Calculated properties

We ran HISS on NiTi [P4/nmm] and found that its calculated band gap is 0.00 eV. As measured, NiTi (phase not stated) has a band gap of 0 eV (metallic, no gap).
We ran DFT (PBEsol) on RhMoV₂ [Fm3̄m] (remark: without LO-TO splitting) and found that its highest zone-center phonon frequency is 235 cm⁻¹.
When SOCl₂ [P2₁/m] is calculated with rVV10, the lowest optical phonon at the zone centre (negative if imaginary) is 42.50 cm⁻¹.
We ran DFT (r2SCAN) on Al₂B₃N₅ [Imm2] (+2% biaxial strain in the (001) plane, other dimensions held) and found that its mean distance to the nearest neighbour is 1.658 Å, its shortest distance from Al to its first shell of neighbours is 1.843 Å and its longest distance from Al to its first shell of neighbours is 1.890 Å.
We ran HSEsol+SOC on AlCo₂Ge₂ [P3̄m1] (+1% biaxial strain in the (0001) plane) and found that its density of states within about 0.2 eV of the Fermi level is 0.261 states/eV per atom, its energy relative to the unstrained cell is 2.183 meV/atom and its mean in-plane stress, positive in tension is 2.545 GPa.
When monoclinic Ga2S3 [Cc] (at 2 GPa) is calculated with DFT (r2SCAN) (remark: doubtful: two programs disagree under PBEsol), the mean distance to the nearest neighbour is 2.236 Å, the shortest distance from Ga to its first shell of neighbours is 2.193 Å and the longest distance from Ga to its first shell of neighbours is 2.316 Å.
When InZnF₆ [R3̄] (+3.6% shear strain between [0001] and [1-100]) is calculated with r2SCAN+D3(BJ), the density of states within about 0.2 eV of the Fermi level is 0.934 states/eV per atom, the energy relative to the unstrained cell is 2.173 meV/atom and the shear stress is 1.478 GPa.
We ran DFT (PBEsol) on LaAsTe [P4/nmm] and found that its volume is 27.2 Å³ per atom. In experiments on LaAsTe (Pnma), the volume is 28.05 Å³/atom (153 K, diffraction).
When InLuSi₂O₇ [C2] is calculated with HSE06+BSE, the refractive index at 589 nm with excitons is 1.880.
When KFrBrCl [P2/m] is calculated with DFT (r2SCAN), the mean electronic relative permittivity is 2.449 and the long-wavelength refractive index (mean over directions) is 1.565.
We ran PET-OMat-S (machine-learned potential) on ordered Mg₀.₅Zn₀.₅O [R3m] (at 2 GPa) and found that its volume is 12.1 Å³ per atom.
We ran vdW-DF3-opt2 on ZrTi2CuN [P4/mmm] and found that its calculated band gap is 0.00 eV.
We ran SOGGA on VBaO₂H [P4/mmm] and found that its lowest optical phonon at the zone centre (negative if imaginary) is 167.5 cm⁻¹.
We ran DFT (PBEsol) on Al₆AgCuTi₄ [C2/m] and found that its volume is 15.3 Å³ per atom.
When ZrCo5 [F-43m] is calculated with EAM (force field), the volume is 12.6 Å³ per atom.
We ran M05-2X on InLaNa₂Te₄ [P2/m] and found that its calculated band gap is 2.84 eV.